## Cd1 Mn1 Te2 (#8), ε_biax = -1.5% in the (001) plane
PBEsol results
maximum spin magnetic moment on a single atom: 4.091 Bohr magnetons
E_strain: 2.941 meV atom⁻¹
mean in-plane stress σ_∥ (positive = tensile): -0.982 GPa

## Ni1 P1 S3 (#12), ε_biax = -0.5% in the (001) plane
PBE+D3(BJ) results
maximum spin magnetic moment on a single atom: 1.073 Bohr magnetons
E_strain: 0.592 meV atom⁻¹
mean in-plane stress σ_∥ (positive = tensile): -0.950 GPa
experiment: unstrained Ni1 P1 S3 (monoclinic layered honeycomb, C2/m): ordered moment = 1.05 μB (for Ni, quoted from earlier experiment)

## Co3 Cr3 O8 (#166)
r2SCAN results
maximum spin magnetic moment on a single atom: 2.850 Bohr magnetons

## Cs1 I3 Mn1 (#194)
LDA results
maximum spin magnetic moment on a single atom: 4.202 Bohr magnetons
experiment: ordered moment = 3.7 μB (powder, for Mn, neutron diffraction)

## Ca1 Mn1 O3 (#221), under 5 GPa
PBEsol results
maximum spin magnetic moment on a single atom: 2.142 Bohr magnetons
experiment: Ca1 Mn1 O3 (Pnma) at ambient pressure: ordered moment = 2.6 μB (for Mn)

## As3 Mn4 Na4 P1 (#99), ε_biax = -0.8% in the (100) plane
PBEsol results
maximum spin magnetic moment on a single atom: 3.260 Bohr magnetons
E_strain: 0.874 meV atom⁻¹
mean in-plane stress σ_∥ (positive = tensile): -0.814 GPa

## Mn2SSe (R-3m), +1.5% biaxial strain in the (0001) plane
r2SCAN results
maximum spin magnetic moment on a single atom: 4.362 Bohr magnetons
E_strain: 3.532 meV atom⁻¹
mean in-plane stress σ_∥ (positive = tensile): 2.145 GPa

## Ag6TiV2F18 (P1)
r2SCAN results
maximum spin magnetic moment on a single atom: 1.000 Bohr magnetons

## Fe2 O5 Ti1 (#63), ε_biax = +3% in the (100) plane
PBE+U results
maximum spin magnetic moment on a single atom: 4.159 Bohr magnetons

## GdTl3 (Pm-3m)
PBE results
maximum spin magnetic moment on a single atom: 6.767 Bohr magnetons
Poisson's ratio from the Hill-averaged bulk and shear moduli: 0.334
speed of sound (longitudinal, polycrystalline): 2.387 km/s
isotropic aggregate V_S: 1.192 km/s
Debye temperature derived from elastic moduli: 131.5 K

## Fe1 Rb1 Te2 (#15), ε_biax = -0.75% in the (100) plane
r2SCAN results
maximum spin magnetic moment on a single atom: 3.306 Bohr magnetons

## Co1 Pd3 (#123), at the lattice parameters of CoNi3
PBEsol results
remark: doubtful
maximum spin magnetic moment on a single atom: 0.995 Bohr magnetons
experiment: unstrained Co1 Pd3 (phase not stated): ordered moment = 2 μB (for Co, neutron diffraction)

## Gd2CuO4 (I4/mmm)
PBE results
maximum spin magnetic moment on a single atom: 6.768 Bohr magnetons

## Cd1 Mn1 Se1 Te1 (#156)
PBE results
maximum spin magnetic moment on a single atom: 4.261 Bohr magnetons

## Bi2 Fe1 O6 Y1 (#146), at the lattice parameters of LaBi2FeO6
PBE0 results
maximum spin magnetic moment on a single atom: 4.203 Bohr magnetons

## spinel CoCr2O4 (#227), ε_biax = -1.6% in the (001) plane
PBEsol results
maximum spin magnetic moment on a single atom: 2.721 Bohr magnetons
E_strain: 4.070 meV atom⁻¹
mean in-plane stress σ_∥ (positive = tensile): -3.764 GPa

## Br1 Cl1 H4 Mn1 O2 (#8), ε = +1.5% along [010], all other strain components zero
r2SCAN results
maximum spin magnetic moment on a single atom: 4.564 Bohr magnetons

## normal spinel MnGa2O4
r2SCAN results
maximum spin magnetic moment on a single atom: 4.480 Bohr magnetons
experiment: ordered moment = 3.6 μB (spinel, for Mn, Mn2+ on tetrahedral A sites, neutron diffraction)

## Fe4 O5 (#63)
HSE06 results
remark: not the ground state
maximum spin magnetic moment on a single atom: 3.825 Bohr magnetons

## Mg1 Mn3 Te4 (#115)
r2SCAN results
maximum spin magnetic moment on a single atom: 4.173 Bohr magnetons

## Sr2FeO3F (P4/nmm), +1% biaxial strain in the (001) plane
PBE results
maximum spin magnetic moment on a single atom: 3.509 Bohr magnetons
mean in-plane stress σ_∥ (positive = tensile): 1.868 GPa

## Br1 Gd1 O1 (#129), ε_biax = -1% in the (001) plane
PBE+D3(BJ) results
maximum spin magnetic moment on a single atom: 6.769 Bohr magnetons
E_strain: 1.573 meV atom⁻¹
mean in-plane stress σ_∥ (positive = tensile): -1.303 GPa

## Hg1 Mn1 Se2 (#8), under uniaxial strain of +1% in the [001] direction
PBE results
maximum spin magnetic moment on a single atom: 4.108 Bohr magnetons
E_strain: 0.336 meV atom⁻¹
uniaxial normal stress (compression negative): 0.393 GPa

## Fe6WO12 (P1)
PBE+U results
maximum spin magnetic moment on a single atom: 4.290 Bohr magnetons

## Fe3PtCo (P4mm)
PBEsol results
maximum spin magnetic moment on a single atom: 2.978 Bohr magnetons

## EuAl2 (Fd-3m)
r2SCAN results
maximum spin magnetic moment on a single atom: 6.499 Bohr magnetons

## Fe2 O5 Rb6 (#8)
r2SCAN results
maximum spin magnetic moment on a single atom: 3.490 Bohr magnetons

## Gd2 O2 Se1 (#164)
HSE06 results
maximum spin magnetic moment on a single atom: 6.852 Bohr magnetons

## ilmenite-type NiMnO3
PBEsol results
maximum spin magnetic moment on a single atom: 2.449 Bohr magnetons
experiment: ordered moment = 2.2 μB (for Mn, neutron diffraction)

## CrVO4-type PVO4 (#63), ε = -3.6% along [100], all other strain components zero
PW91 results
remark: not the ground state
maximum spin magnetic moment on a single atom: 1.897 Bohr magnetons
experiment: unstrained PVO4 (Cmcm): ordered moment = 0.8 μB (for V, 2 K, neutron powder diffraction)

## Mn1 Rb2 S2 (#72)
PBEsol results
maximum spin magnetic moment on a single atom: 4.102 Bohr magnetons

## Ce2YScO6 (P3m1)
LAK results
maximum spin magnetic moment on a single atom: 0.990 Bohr magnetons